Calculated properties

We ran DFT-PBEsol on substitutional carbon on the nitrogen site (site 1 of 6) in Ga2AlN3 (#156) (5.56% C) (remark: doubtful: the moment doesn't fit the electron count, so bands are partly filled on this k-mesh) and found that its total magnetic moment per cell is 0.744 μB and its maximum local spin moment is 0.173 μB. When ordered Ge1.5Si1.5N4 (#146) is calculated with mBJ, the computed maximum gap around the Fermi energy is 4.081 eV and the computed HOMO-LUMO energy gap ΔEHL is 4.081 eV. We ran SevenNet-0 (machine-learned potential) on the (11-20) ScInAlN3 surface (#156) (9.4 Å film) and found that its surface formation energy is 1.34 J/m^2. We ran PBE+D4 on Si3C (R3m) and found that its electronic density of states near the Fermi level (within about 0.4 eV) is 0.212 states/eV per atom. When the (010) Zr2Ti2CrN5 surface (#71) (4.4 Å film) is calculated with DFT-PBEsol, the electronic density of states near the Fermi level (within about 0.2 eV) is 0.471 states/eV per atom, the DOS spin polarization near EF is 8.84 % and the maximum local spin moment is 2.173 μB. Experiment gives TiO2 (P42/mnm) an ionisation energy of 7.36 eV (single crystal, (001) face, photoelectron spectroscopy). When the (001) surface of TiO2 (Pnma) (13.5 Å film) is calculated with DFT-PBEsol, the VBM depth below vacuum is 6.65 eV. When PtTe (R-3m) is measured, a = 3.953, c = 19.794 Å (single crystal, 200 K, single-crystal X-ray diffraction). We ran DFT-PBE on PtTe (R-3m) and found that its unit cell dimension a is 4.029 angstrom and its c-axis lattice parameter is 20.37 angstrom. When MoSeTe (#164) is calculated with DFT (LDA), the direction-averaged hole mass mh (harmonic mean) is 1.195 mₑ. When a free-standing 2D crystal of InSb3SeS2Te3 is calculated with HSE06@PBE, the computed band gap Eg is 0.97 eV. Experiment gives Ga0.25Al0.75N (alloy, P63mc) a band gap of 5.2 eV (film, doped, 295 K, photoluminescence). We ran HSE06@PBE on a neutral aluminum-on-gallium antisite defect in ordered Ga0.25Al0.75N (#31) (32-atom cell) and found that its computed maximum gap around the Fermi energy is 4.979 eV and its computed HOMO-LUMO energy gap ΔEHL is 4.979 eV. We ran DFT-PBE on the (11-20) CoAg surface (#187) (9.5 Å film) and found that its work function φ is 4.22 eV. We ran revPBE on the (110) KTl2Bi surface (#225) (11.5 Å film) (remark: doubtful: it includes the strain energy of another functional's geometry) and found that its surface formation energy is 0.13 J/m^2. We ran PET-OMat-S (machine-learned potential) on V2NbWO8 (#44) (remark: doubtful: it relaxed to a cell whose proportions differ from the given one's by over 8%) and found that its bulk modulus is 201 GPa. We ran DFT-PBEsol on the (100) Sr2MgWO6 surface (#87) (5.5 Å film) (remark: doubtful: it includes the strain energy of another functional's geometry) and found that its surface formation energy is 1.23 J/m^2. We ran SevenNet-0 (machine-learned potential) on AgCu4Al5 (#8) and found that its V/N is 14.8 Å^3/atom. As measured, MnAs (NiAs type, P63/mmc) has an ordered moment of 3.4 μB (for Mn). When MnAs (#62) is calculated with DFT (LDA), the electronic density of states near the Fermi level (within about 0.2 eV) is 0.570 states/eV per atom, the DOS spin polarization near EF is -20.31 % and the maximum local spin moment is 1.947 μB. When a free-standing 2D crystal of Bi2InSbTe6 (#6) (1 layer) is calculated with PBE+D3(BJ), the formation energy from the elements is -0.11 eV per atom. In the lab, CsMn2P2 (I4/mmm) shows an ordered moment of 2.94 μB (for Mn, 3.5 K, neutron powder diffraction). We ran vdW-DF on CsMn2P2 (#139) and found that its electronic density of states near the Fermi level (within about 0.4 eV) is 0.662 states/eV per atom, its DOS spin polarization near EF is -60.82 % and its maximum local spin moment is 1.855 μB. We ran DFT-PBEsol on Sn9Pb3O16 (#21) and found that its polycrystalline transverse sound velocity is 1.469 km s⁻¹ and its elastic-constant Debye temperature TD is 190.1 K. When the (110) AgCuO4 surface (#74) (6.1 Å film) is calculated with PBE+D3(BJ), the electronic density of states near the Fermi level (within about 0.2 eV) is 0.814 states/eV per atom. We ran PW91 on a neutral silicon-on-cobalt antisite defect (site 2 of 2) in TiVCo2Si2 (#31) (24-atom cell) and found that its electronic density of states near the Fermi level (within about 0.4 eV) is 0.739 states/eV per atom. We ran DFT-PBE on the (110) NaGe2N3 surface (#36) (15.1 Å film) and found that its E_vac − E_CBM is 2.70 eV. We ran DFT (LDA) on a neutral tellurium-on-sulfur antisite defect in TiSTe (#156) (27-atom cell, from the pure elements) (remark: doubtful: it includes the strain energy of another functional's geometry) and found that its energy of formation is 1.60 eV. When a neutral aluminum-on-scandium antisite defect in ScAlO3 (#161) (40-atom cell) is calculated with DFT-HSE06, the computed maximum gap around the Fermi energy is 6.656 eV and the computed HOMO-LUMO energy gap ΔEHL is 6.656 eV.